Calculated properties

compound  symmetry  system  theory  result  experiment
Ag$_2$HgTeBr$_2$  Cmc2$_1$, no. 36  -  r2SCAN+rVV10  heat of formation -0.34 eV atom⁻¹  -
YBiO$_3$ (yttrium bismuth oxide)  R3c, no. 161  -  HSE06  volume 16.4 Å³/atom  -
Ca2VO3  P-3m1  -  r2SCAN+U  G 93 GPa; Young modulus 227 GPa  -
Ru2CrGe  Fm-3m  -  r²SCAN  heat of formation -0.30 eV atom⁻¹  -
CrMnSi2  P21  -  r²SCAN  magnetization M 0.75 μB/atom  -
Bi$_3$O$_2$S$_3$  I4/mmm, no. 139  -  r2SCAN+rVV10  volume 20.5 Å³/atom  volume = 20.31 Å³/atom (diffraction)
BaGdCuTe$_3$ (barium gadolinium copper telluride)  Cmcm, no. 63  (001)-oriented surface  r²SCAN  surface energy 0.45 J/m2  -
Ca$_2$CoRu$_3$B$_4$ (calcium cobalt ruthenium boride)  P-4m2, no. 115  -  r²SCAN  magnetization M 0.00 μB/atom  -
YAlCO  P63mc  -  r²SCAN  magnetization M 0.00 μB/atom  -
m-LaNbO$_4$  -  -  r²SCAN  bulk modulus B$_0$ 103 GPa  bulk modulus = 111 GPa
LuMn$_5$Al$_7$ intermetallic  Imm2, no. 44  -  r2SCAN+DMFT at 600 K with a fixed double counting  magnetic-ion contribution to the states at the poorer edge of the DMFT gap (0 if there is no gap or a wide band sets it) 0.00 %; DMFT average long-lived local moment per Mn atom 1.39 Bohr magnetons  -
Fe$_6$Ge$_5$ (iron germanide)  C2/m, no. 12  (11-2)-oriented surface  r²SCAN  surface energy 1.26 J/m2  -
ZnBeGe2N4  Pc  -  r²SCAN  volume 10.2 Å³/atom  -
GaAsSe$_3$  Cmc2$_1$, no. 36  (010)-oriented surface  r2SCAN+rVV10  surface energy 0.15 J/m2  -
C$_{22}$H$_4$O$_2$F$_8$  P-1, no. 2  -  HSE06+D3  heat of formation -0.46 eV atom⁻¹  -
NiAs-type NiBi  -  -  PBEsol+DMFT at 600 K with a fixed double counting, paramagnetic  band gap of the paramagnetic state from DMFT 0.0 eV; correlation-induced mass enhancement calculated with DMFT 1.27; Sommerfeld constant per formula unit calculated within DMFT 3.2 mJ/(mol K²); maximum root-mean-square z component of the instantaneous local moment in DMFT 0.95 Bohr magnetons; maximum single-axis long-lived local moment of the paramagnetic phase from DMFT 0.07 Bohr magnetons  band gap = 0 eV (B8_1, a metal, no gap)
Hf$_2$TiN (hafnium titanium nitride)  Immm, no. 71  -  r²SCAN  bulk modulus B$_0$ 166 GPa  -
FeTaTe$_3$ (iron tantalum telluride)  P2$_1$/m, no. 11  -  r2SCAN+rVV10  volume 26.8 Å³/atom  FeTaTe3 (P21): volume = 25.28 Å³/atom (diffraction)
Cd2ZnO3  Imm2  (132) surface  r²SCAN  surface energy 0.95 J/m2  -
Ni2SnSi  Pbcm  -  r²SCAN  magnetization M 0.00 μB/atom  -
Y$_3$InN (yttrium indium nitride)  Pm-3m, no. 221  compare: mixture  LDA  LDA-calculated energy gap 0.00 eV  -
Hf$_2$N (hafnium nitride)  Pnnm, no. 58  -  r²SCAN  calculated band-gap energy 0.00 eV  -
Ta$_4$Fe$_4$Si$_7$ (tantalum iron silicide)  I4/mmm, no. 139  (310)-oriented surface  r²SCAN  vacuum work function 4.63 eV  -
half-Heusler LiCaP  F-43m, no. 216  -  r²SCAN  heat of formation -1.11 eV atom⁻¹  -
Fe$_6$AlGe (iron aluminum germanide)  P4/mmm, no. 123  (001)-oriented surface  r²SCAN  surface energy 2.06 J/m2  -
ordered MgTe$_{0.25}$Se$_{0.75}$  R3m, no. 160  -  r2SCAN+rVV10  magnetization M 0.00 μB/atom  -
ordered Mg$_{0.4}$Cd$_{0.6}$Te$_{0.2}$S$_{0.8}$  Cm, no. 8  -  r²SCAN  magnetization M 0.00 μB/atom  -
ErPbH (erbium lead hydride)  P-6m2, no. 187  -  r2SCAN+rVV10  ρ$_{calc}$ 10.86 g/cm³; signed distance to the hull of all other phases (positive above) -25 meV atom⁻¹; density of states at the Fermi energy 0.21 per eV per atom  -
Mn$_2$AlCr$_3$S$_8$ (manganese aluminum chromium sulfide)  R-3m, no. 166  -  spin-polarised G0W0@HSE06 (with r2SCAN+U's spin-orbit coupling added)  energy separation between spin-up and spin-down conduction band minima from one-shot GW on HSE06 with spin-orbit interaction 0.00 eV; E$_g$ (HSE06+G0W0+SOC) 2.85 eV; offset of the lowest unoccupied d level above the conduction band edge from HSE06-based G₀W₀ including spin-orbit coupling 0.00 eV  -
ZrInSn intermetallic  Cmcm, no. 63  -  r²SCAN  ρ$_{calc}$ 7.91 g/cm³; signed distance to the hull of all other phases (positive above) 6 meV atom⁻¹; cohesive energy (E$_{coh}$) 4.20 eV atom⁻¹; density of states at the Fermi energy 0.46 per eV per atom  -
Hf$_3$TaGa$_2$ intermetallic  Fmm2, no. 42  (131)-oriented surface  r²SCAN  surface energy 2.13 J/m2  -
LiSrGaN$_2$ (lithium strontium gallium nitride)  C2/m, no. 12  -  HSE06  calculated smallest valence-to-conduction band separation at the same k-point 3.17 eV  -